DFT results

| Compound | Symmetry | Case | Method | Result | lab value |
|---|---|---|---|---|---|
| SnH | P42/mmc | - | PBE | ρ 5.833 g/cm^3; mean nearest-neighbor separation 2.265 Å; a-axis lattice constant 3.331 Å; c lattice constant 6.142 Å; mean Sn-site bond distance (CN = 4) 2.265 Å | - |
| ordered GaTe0.6S0.4 | I4/mmm, tetragonal | - | PBEsol | ρ 5.972 g/cm^3; mean nearest-neighbor separation 2.640 Å; a-axis lattice constant 3.947 Å; c lattice constant 28.39 Å; Ga-site bond distance averaged over the first neighbor shell 2.755 Å | - |
| Co3PtGeSi3 | Pm, monoclinic | - | PBEsol | ρ 8.723 g/cm^3; mean nearest-neighbor separation 2.301 Å; a-axis lattice constant 5.258 Å; lattice constant b 3.216 Å; c lattice constant 5.952 Å; β (conventional cell) 90.35 deg | - |
| VHfN2 | P-6m2, hexagonal | - | PBE | ρ 10.30 g/cm^3; mean nearest-neighbor separation 2.158 Å; a-axis lattice constant 2.936 Å; c lattice constant 5.560 Å; mean V-site bond distance (CN = 6) 2.122 Å | - |
| SnSi2C3 | P3m1, trigonal | - | rev-vdW-DF2 | ρ 4.605 g/cm^3; mean nearest-neighbor separation 1.885 Å; a-axis lattice constant 2.872 Å; c lattice constant 10.65 Å; Sn-site bond distance averaged over the first neighbor shell 2.283 Å | - |
| hcp niobium | - | - | r2SCAN | ρ 8.337 g/cm^3; mean nearest-neighbor separation 2.859 Å; a-axis lattice constant 2.859 Å; c lattice constant 5.228 Å; mean Nb-site bond distance (CN = 12) 2.975 Å | Nb (cubic, Im-3m): density = 8.57 g/cm³ (298 K) |
| K3LaCl6 | Fm-3m | - | r2SCAN | ρ 2.107 g/cm^3; mean nearest-neighbor separation 3.029 Å; a-axis lattice constant 11.39 Å; mean Cl-site bond distance (CN = 2) 2.848 Å | - |
| YGa2AlAs4 | Pm | - | LDA | ρ 4.676 g/cm^3; mean nearest-neighbor separation 2.462 Å; a-axis lattice constant 6.674 Å; lattice constant b 4.049 Å; c lattice constant 7.294 Å; β (conventional cell) 90.51 deg | - |
| delafossite silver indium oxide | - | - | PBE | ρ 6.882 g/cm^3; mean nearest-neighbor separation 2.127 Å; a-axis lattice constant 3.340 Å; c lattice constant 19.09 Å; mean Ag-site bond distance (CN = 2) 2.098 Å | a = 3.276, c = 18.875 Å (3-layer polytype, powder X-ray diffraction) |
| IrCoRuSi6 | P3m1, trigonal | - | PBEsol | ρ 6.790 g/cm^3; mean nearest-neighbor separation 2.350 Å; a-axis lattice constant 3.804 Å; c lattice constant 10.16 Å; mean Ir-site bond distance (CN = 8) 2.460 Å | - |
| Sr2MnO3Cl | P4/nmm | spins alternating (100) planes | PBEsol | ρ 4.851 g/cm^3; mean nearest-neighbor separation 2.247 Å | - |
| GaBNSb | P3m1, trigonal | - | r2SCAN+rVV10 | ρ 5.519 g/cm^3; mean nearest-neighbor separation 2.183 Å; a-axis lattice constant 2.768 Å; c lattice constant 9.810 Å; mean Sb-site bond distance (CN = 9) 2.909 Å | - |
| CoTiGeSi3 | C2, monoclinic | - | PBE | ρ 5.357 g/cm^3; mean nearest-neighbor separation 2.538 Å; a-axis lattice constant 4.684 Å; lattice constant b 8.059 Å; c lattice constant 4.922 Å; β (conventional cell) 118.4 deg | - |
| NaLiGa2Te4 | I-42m | - | PBEsol | ρ 4.481 g/cm^3; mean nearest-neighbor separation 2.698 Å | - |
| ordered ZnTe0.5S0.5 | P4/mmm, tetragonal | - | PBEsol | ρ 6.178 g/cm^3; mean nearest-neighbor separation 2.692 Å; a-axis lattice constant 3.808 Å; c lattice constant 5.384 Å; mean Zn-site bond distance (CN = 6) 2.692 Å | - |
| SnC | P63/mmc | - | rev-vdW-DF2 | ρ 5.198 g/cm^3; mean nearest-neighbor separation 2.080 Å; a-axis lattice constant 3.602 Å; c lattice constant 7.433 Å; mean Sn-site bond distance (CN = 3) 2.080 Å | - |
| ZnAgLa2Sb4 | P-4m2, tetragonal | - | PBE | ρ 7.299 g/cm^3; mean nearest-neighbor separation 3.055 Å; a-axis lattice constant 4.464 Å; c lattice constant 10.71 Å; mean Zn-site bond distance (CN = 8) 3.012 Å | - |
| ScAg2Cd | Fm-3m | - | PBE | ρ 7.952 g/cm^3; mean nearest-neighbor separation 2.936 Å; a-axis lattice constant 6.780 Å; mean Cd-site bond distance (CN = 8) 2.936 Å | - |
| Sn3S2 | P21/m, monoclinic | - | PBE | ρ 5.151 g/cm^3; mean nearest-neighbor separation 2.703 Å; a-axis lattice constant 7.738 Å; lattice constant b 4.067 Å; c lattice constant 8.847 Å; β (conventional cell) 103.3 deg | - |
| ordered In0.5Al0.5N | P3m1, trigonal | - | PBE | ρ 5.314 g/cm^3; mean nearest-neighbor separation 1.986 Å; a-axis lattice constant 3.344 Å; c lattice constant 21.92 Å; mean Al-site bond distance (CN = 4) 1.976 Å | - |
| ordered Ta0.5Nb0.5Cr2 | F-43m, cubic | (001) plane strained biaxially by +2% | PBEsol | ρ 9.783 g/cm^3; mean nearest-neighbor separation 2.544 Å; distance from niobium to the closest atom in its first coordination shell 2.795 Å; maximum first-shell bond length around niobium 2.985 Å; strain perpendicular to the (001) plane -2.566 % | - |
| ZnTi | R-3m, rhombohedral | - | PBE | ρ 5.877 g/cm^3; mean nearest-neighbor separation 2.802 Å; a-axis lattice constant 2.802 Å; c lattice constant 14.12 Å; minimum pair distance r_min around Zn sites 2.802 Å | - |
| Ni3Cd3AlAs | Pmm2 | - | PBEsol | ρ 8.342 g/cm^3; mean nearest-neighbor separation 2.578 Å; a-axis lattice constant 3.568 Å; lattice constant b 8.297 Å; c lattice constant 4.136 Å; Ni-site bond distance averaged over the first neighbor shell 2.726 Å | - |
| tungsten trisulfide | P4/ncc, tetragonal | - | PBE | ρ 4.184 g/cm^3; mean nearest-neighbor separation 2.225 Å; a-axis lattice constant 5.848 Å; c lattice constant 13.00 Å; S-site bond distance averaged over the first neighbor shell 2.294 Å | - |